Simulation summary

Within r2SCAN+SOC, Mo2C [R-3m] is found to have an average volume per atom of 12 Å³ per atom.
Within MACE-MPA-0 (machine-learned potential), monoclinic scandium vanadium oxide (Sc₂V₂O₇) [C2/m, #12] is found to have an average volume per atom of 13 Å³ per atom.
Within EAM (force field), hexagonal intermetallic Ni₅Cu [P6̄m2, #187] is found to have an average volume per atom of 11 Å³ per atom.
Within PBEsol, orthorhombic intermetallic NiCu₆Ru₂ [Immm, #71] is found to have an average volume per atom of 12 Å³ per atom.
orthorhombic intermetallic Ag₅CuAu₂ [Pmm2, #25] was studied in r2SCAN, where its average volume per atom equals 17 Å³ per atom.
monoclinic HgCN₂ [C2/m, #12] was studied in SCAN+rVV10, where its average volume per atom equals 14 Å³ per atom. Experiment gives HgCN2 (P21/c) a volume of 15.25 Å³/atom (diffraction).
cubic Ra₂CaSeO₆ [Fm3̄m, #225] was studied in PBEsol, where its average volume per atom equals 14 Å³ per atom.
Within HSE06, orthorhombic ordered Hf₀.₅Zr₀.₅Ag [Cmm2, #35] is found to have an average volume per atom of 20 Å³ per atom.
tetragonal francium magnesium fluoride (Fr₂MgF₄) [I4/mmm, #139] was studied in PBEsol, where its average volume per atom equals 19 Å³ per atom.
Within LDA, tetragonal cesium indium bromide (Cs₃InBr₄) [I4/mmm, #139] is found to have an average volume per atom of 40 Å³ per atom.
Within PBEsol, tetragonal intermetallic Ti₄VGa₃ [I4/mcm, #140] is found to have an average volume per atom of 15 Å³ per atom.
Within r2SCAN+rVV10, Tl2CdGeSe4 [I-42m] is found to have an average volume per atom of 27 Å³ per atom.
Within r2SCAN, Ag8As [I4/mmm] is found to have an average volume per atom of 17 Å³ per atom.
Within PBEsol, tetragonal intermetallic Sr₃Mg₂ [P4/mmm, #123] is found to have an average volume per atom of 39 Å³ per atom.
Within EAM (force field), Co3Al [Fm-3m] is found to have an average volume per atom of 11 Å³ per atom.
Within MACE-MPA-0 (machine-learned potential), orthorhombic intermetallic Ta₃V₂Pd [Cmmm, #65] is found to have an average volume per atom of 16 Å³ per atom.